First-principles data

SnTiS2Se2 in P-1, on the lattice of SnSiS2Se2
functional: LDA
density of states within about 0.2 eV of the Fermi level: 0.324 states/eV per atom

YFeGa in P4/nmm, -2% biaxial strain parallel to (110)
functional: r²SCAN
density of states within about 0.2 eV of the Fermi level: 0.553 states/eV per atom
energy relative to the unstrained cell: 9.703 meV/atom
mean in-plane stress, positive in tension: -4.156 GPa

V₂FeCo₃ in C2, +4.5% biaxial strain parallel to (001)
functional: r²SCAN
remark: doubtful
density of states within about 0.2 eV of the Fermi level: 1.015 states/eV per atom
spin polarisation near the Fermi level: -39.61 %
largest spin moment on one atom: 2.629 μB

Ti2PSb in P63/mmc
functional: r²SCAN
density of states within about 0.2 eV of the Fermi level: 0.355 states/eV per atom

Ir₇Co in Fm3̄m
functional: WC
density of states within about 0.2 eV of the Fermi level: 1.199 states/eV per atom
largest spin moment on one atom: 0.000 μB

AgAlOSe in P4/nmm
functional: rev-vdW-DF2
density of states within about 0.2 eV of the Fermi level: 0.190 states/eV per atom

Ca₂N₂Br in C2/c, +0.5% biaxial strain parallel to (010)
functional: LDA
remark: doubtful: the average over energy may be far from the value at the Fermi level itself, and can even change the other way
density of states within about 0.2 eV of the Fermi level: 0.421 states/eV per atom

Co₂Pt₂PdNi in P4mm
functional: r²SCAN
density of states within about 0.2 eV of the Fermi level: 0.906 states/eV per atom
spin polarisation near the Fermi level: -68.62 %
largest spin moment on one atom: 2.211 μB

La2CuAu3Sn4 in P-4m2, -1.6% biaxial strain in the (110) plane
functional: r²SCAN
density of states within about 0.2 eV of the Fermi level: 0.363 states/eV per atom
energy relative to the unstrained cell: 5.531 meV/atom
mean in-plane stress, positive in tension: -2.193 GPa

OsF₆ in R3̄
functional: r²SCAN
density of states within about 0.2 eV of the Fermi level: 0.880 states/eV per atom
spin polarisation near the Fermi level: 100 %
largest spin moment on one atom: 1.088 μB

MnCoFe₂ in P4/mmm, uniaxial strain ε = +1.5% along [001]
functional: MS0
density of states within about 0.2 eV of the Fermi level: 0.658 states/eV per atom
mean Fermi velocity: 3.295 10⁵ m/s
spin polarisation near the Fermi level: -16.07 %
largest spin moment on one atom: 2.669 μB

InGa₃PNBi₂ in Pmm2
functional: r²SCAN
density of states within about 0.2 eV of the Fermi level: 0.202 states/eV per atom

LaB₄C₄ in P6̄m2
functional: r²SCAN
density of states within about 0.2 eV of the Fermi level: 0.400 states/eV per atom

Fe2Co2Si in R-3m
functional: LDA
density of states within about 0.2 eV of the Fermi level: 0.750 states/eV per atom
spin polarisation near the Fermi level: -25.30 %
shear modulus (Hill average): 110.6 GPa
Young's modulus (Hill average): 288.8 GPa
elastic constant C11: 453.6 GPa
elastic constant C12: 181.6 GPa

Pd₆Cu₂B in Fm3̄m, under biaxial strain of +3% in the (001) plane, other dimensions fixed
functional: LDA
density of states within about 0.2 eV of the Fermi level: 0.625 states/eV per atom

CaCo₂Ga₂ in I4/mmm, using the CaCo₂Si₂ cell parameters
functional: HSE
density of states within about 0.2 eV of the Fermi level: 0.444 states/eV per atom

Bi₂S₃ in R3̄m, external pressure of 2 GPa
functional: r²SCAN
density of states within about 0.2 eV of the Fermi level: 0.156 states/eV per atom

AuAg₂Te₂ in C2/m, under biaxial strain of +2.4% in the (010) plane, other dimensions fixed
functional: mBEEF
density of states within about 0.2 eV of the Fermi level: 0.248 states/eV per atom

BaRh₃Ni₂ in P6/mmm
functional: r²SCAN
density of states within about 0.2 eV of the Fermi level: 1.126 states/eV per atom
shear modulus (Hill average): 59.97 GPa
Young's modulus (Hill average): 158.0 GPa
elastic constant C11: 205.1 GPa
elastic constant C12: 101.1 GPa
elastic constant C13: 111.3 GPa

Rh₇Ag in Fm3̄m, -1.2% biaxial strain parallel to (001)
functional: HSEsol
density of states within about 0.2 eV of the Fermi level: 0.862 states/eV per atom
energy relative to the unstrained cell: 4.707 meV/atom
mean in-plane stress, positive in tension: -4.940 GPa

ordered Sr₀.₅Ca₀.₅N₂ in C2
functional: r²SCAN
density of states within about 0.2 eV of the Fermi level: 0.434 states/eV per atom

L12 Fe₃Ga, uniaxial strain ε = +1.5% along [111]
functional: PBEsol+SOC
density of states within about 0.2 eV of the Fermi level: 0.558 states/eV per atom
largest spin moment on one atom: 2.318 μB
largest orbital moment on one atom, in size: 0.060 μB
lab value: unstrained Fe3Ga (Fm-3m): ordered moment 1.7 μB (for Fe)

NiAl2 in Fm-3m
functional: GGA-PBEsol
density of states within about 0.2 eV of the Fermi level: 0.432 states/eV per atom
mean Fermi velocity: 8.930 10⁵ m/s
shear modulus (Hill average): 55.09 GPa
Young's modulus (Hill average): 143.5 GPa
elastic constant C11: 197.8 GPa
elastic constant C12: 82.35 GPa

MnPtNi₂ in P4/mmm, external pressure of 2.5 GPa
functional: optB88-vdW
density of states within about 0.2 eV of the Fermi level: 1.021 states/eV per atom
mean Fermi velocity: 2.800 10⁵ m/s
spin polarisation near the Fermi level: 11.23 %
largest spin moment on one atom: 3.316 μB

Pd₂Co₃Ni₂ in R3m, -1% biaxial strain parallel to (112̄0)
functional: GGA-PBEsol
density of states within about 0.2 eV of the Fermi level: 1.184 states/eV per atom
spin polarisation near the Fermi level: -72.11 %
largest spin moment on one atom: 1.830 μB
energy relative to the unstrained cell: 3.056 meV/atom
mean in-plane stress, positive in tension: -4.206 GPa

NpSb₂ in P4/nmm
functional: LDA+SOC
remark: not the ground state
density of states within about 0.2 eV of the Fermi level: 1.725 states/eV per atom
largest spin moment on one atom: 2.684 μB
largest orbital moment on one atom, in size: 3.361 μB
lab value: NpSb2 (LaSb2 type, Cmce): ordered moment 1.9 μB (for Np)

ZrCu₈ in I4/mmm
functional: GGA-PBEsol
density of states within about 0.2 eV of the Fermi level: 0.637 states/eV per atom

Fe₃CoMnNi in P4mm, +0.8% biaxial strain parallel to (001)
functional: GGA-PBEsol
density of states within about 0.2 eV of the Fermi level: 1.327 states/eV per atom
spin polarisation near the Fermi level: -23.04 %
largest spin moment on one atom: 2.725 μB
energy relative to the unstrained cell: 0.425 meV/atom
mean in-plane stress, positive in tension: 1.028 GPa

Zr₄C₂PSe in P6̄m2, using the Ti₄C₂PSe cell parameters
functional: LDA
density of states within about 0.2 eV of the Fermi level: 0.346 states/eV per atom

HfSnS₃Te in P3m1
functional: LDA
density of states within about 0.2 eV of the Fermi level: 0.269 states/eV per atom

MoIr₇ in P6̄m2
functional: AM05
density of states within about 0.2 eV of the Fermi level: 0.964 states/eV per atom

InAl₂N₂Sb in P3m1
functional: WC
density of states within about 0.2 eV of the Fermi level: 0.233 states/eV per atom